Calculations on ZrCo3Si7 in R-3c with DFT (PBE) yield an a-axis length of 7.263 Å and a cell length c of 18.85 Å.
With HSE06@PBE, we obtain for Mg₂ZnO₃ in P3̄m1 a calculated lowest direct bandgap of 5.392 eV.
With DFT (PBEsol), we obtain for CdTi₂SiO₆ in P3̄m1 a V/N of 11.3 Å³/atom.
With DFT (PBE), we obtain for cesium silver antimony iodide in P4/mmm a V/N of 45.6 Å³/atom.
Calculations on WAl in Cmmm with r2SCAN meta-GGA yield a lowest zone-centre optic mode frequency (negative when imaginary) of 62.96 cm-1.
With DFT (PBEsol), we obtain for rock-salt YS in Fm-3m a second-order elastic constant C44 of 24.05 GPa. In experiments on YS (Fm-3m), the C44 is 30 GPa.
With optB88-vdW, we obtain for SnReSe₄ in P6̄m2 a calculated E_gap of 0.00 eV.
With DFT-LDA, we obtain for wurtzite zinc telluride (at p = 6 GPa) a calculated lowest direct bandgap of 1.639 eV. Measurements on ZnTe (P63mc) find a band gap of 2.3 eV (nanostructure, micro-photoluminescence of single nanowires at room temperature).